DFT results

MACE-MPA-0 (machine-learned potential) run on intermetallic CoPdPt6Ni6 in #8 finished: energy of formation = 0.01 eV per atom
r²SCAN run on Sc5SeP4 in #166 finished: volume = 19.1 Å³ per atom
rVV10 run on CrMnO2F2 in #65 finished: energy of formation = -2.24 eV per atom
PBEsol run on ordered WGe0.5Si1.5 in #8 finished: density of states within about 0.2 eV of the Fermi level = 0.113 states/eV per atom
PBEsol run on manganese iron silicide Mn2FeSi in #123 (remark: without LO-TO splitting) finished: top optical phonon = 382 cm⁻¹
PET-OMAD-S (machine-learned potential) run on BiTeS in #12, +2% biaxial strain parallel to (001) finished: volume = 30.7 Å³ per atom
r²SCAN run on HfTi2Si3 in C2/c finished: density of states within about 0.4 eV of the Fermi level = 0.393 states/eV per atom, energy relative to the C2 order = 0.616 meV/atom
r²SCAN+SOC run on lanthanum ruthenium boride LaRu12B6 in #166 finished: theoretical band gap = 0.00 eV
PBEsol run on rubidium cesium niobium oxide Rb2CsNbO4 in #39 finished: energy of formation = -2.19 eV per atom
rSCAN run on lutetium gallium oxide LuGaO3 in #221 finished: volume = 11.0 Å³ per atom
r²SCAN run on GeSeTe, sheet, both in-plane lattice constants changed by -0.5% (remark: doubtful) finished: work function = 5.31 eV
r²SCAN+D4 run on Hg4Se3S in Pm finished: median energy of the optical transitions = 4.363 eV
r²SCAN run on ruthenium germanide RuGe2 in #12 finished: energy of formation = -0.23 eV per atom
LDA run on BaGe3Te4 in #6 finished: mean electron mass = 0.28 electron masses
PBEsol run on SrCaPt4Sb4 in P4mm, +4.5% biaxial strain in the (001) plane, other dimensions held finished: mean in-plane stress, positive in tension = 7.294 GPa
PBEsol run on intermetallic Nb3Ru4Ag in #139 finished: energy of formation = -0.13 eV per atom
r²SCAN run on HgPb3Se2Te2 in Cmmm, +1.2% biaxial strain in the (010) plane finished: longest distance from Te to its first shell of neighbours = 3.252 Å, strain normal to the (010) plane = -0.495 %
PBEsol run on Cs3Cl2Br in #187 finished: shear modulus (Hill average) = 5.69 GPa, Young's modulus (Hill average) = 15.00 GPa, elastic constant C11 = 17.89 GPa, elastic constant C12 = 11.03 GPa, elastic constant C13 = 9.82 GPa
PBEsol run on ordered Sn0.25Si0.75O2 in #5, +3% biaxial strain parallel to (001) finished: mean electron mass = 0.80 electron masses
MACE-MPA-0 (machine-learned potential) run on intermetallic TiMo5Ir2 in #115, +4.5% [100] uniaxial strain, lateral dimensions fixed finished: energy relative to the unstrained cell = 31.14 meV/atom, uniaxial stress, positive in tension = 13.74 GPa
HSE06 run on sodium aluminum fluoride Na3AlF6 in #139 (remark: doubtful) finished: hole mass (harmonic mean over directions) = 5.625 m_e
r²SCAN+D3(BJ) run on Zr5SSe8Te in #156 finished: energy of formation = -1.55 eV per atom
LAK run on Ti2PSb in P63/mmc, +2% uniaxial strain along [11-20], other dimensions held finished: density of states within about 0.2 eV of the Fermi level = 0.378 states/eV per atom, energy relative to the unstrained cell = 4.566 meV/atom, uniaxial stress, positive in tension = 3.623 GPa
r²SCAN run on intermetallic UPtSn in #189, under uniaxial strain of +1% in the [1-100] direction finished: volume = 22.7 Å³ per atom [measured: unstrained UPtSn (F-43m): volume = 24.14 Å³/atom (diffraction)]
PBEsol+DMFT run on MnPd2Pt9 in P4/mmm finished: theoretical band gap = 0.00 eV
HSEsol run on magnesium cadmium tin oxide Mg3CdSn2O6 in #99 finished: theoretical band gap = 0.90 eV
r²SCAN run on intermetallic NbAu5 in #65, +1% biaxial strain parallel to (001) finished: lattice constant a = 4.437 Å, lattice constant b = 12.10 Å, lattice constant c = 3.960 Å, density = 16.84 g/cm³, mean distance to the nearest neighbour = 2.799 Å, shortest distance from Nb to its first shell of neighbours = 2.800 Å
PET-OMAD-S (machine-learned potential) run on Pd6AlSb in Amm2 finished: shear modulus (Hill average) = 65.19 GPa, Young's modulus (Hill average) = 173.4 GPa, highest zone-centre vibration of the computed cell = 239.3 cm⁻¹, energy relative to the P4/mmm order = -2.141 meV/atom, Poisson's ratio (Hill average) = 0.330, longitudinal speed of sound in a polycrystal = 4.859 km/s
rVV10 run on intermetallic LaCoAuGa2 in #129 finished: lowest optical phonon at the zone centre (negative if imaginary) = -101.2 cm⁻¹
LDA run on HfZrSbP in #187 finished: volume = 19.8 Å³ per atom
PBEsol run on cadmium titanium oxide CdTiO3 in #140 finished: theoretical band gap = 1.75 eV [measured: CdTiO3 (phase not stated): band gap = 2.8 eV]
PBEsol run on Sb7O5F11 in #5 finished: density = 5.628 g/cm³, mean distance to the nearest neighbour = 2.082 Å, lattice constant a = 13.91 Å, lattice constant b = 5.449 Å, lattice constant c = 8.988 Å, β of the conventional cell = 98.77 °